When CoLiF4 (P21/c) is measured, the volume is 10.61 Å³/atom (diffraction). r2SCAN+U predicts that monoclinic CoLiF4 in P21/c, #14 has a volume of 10.7 Å³ per atom.
Experiment gives Zn2CaP2 (P-3m1) a volume of 19.31 Å³/atom (diffraction). r2SCAN+rVV10 gives trigonal Zn2CaP2 in P-3m1, #164 a volume of 18.8 Å³ per atom.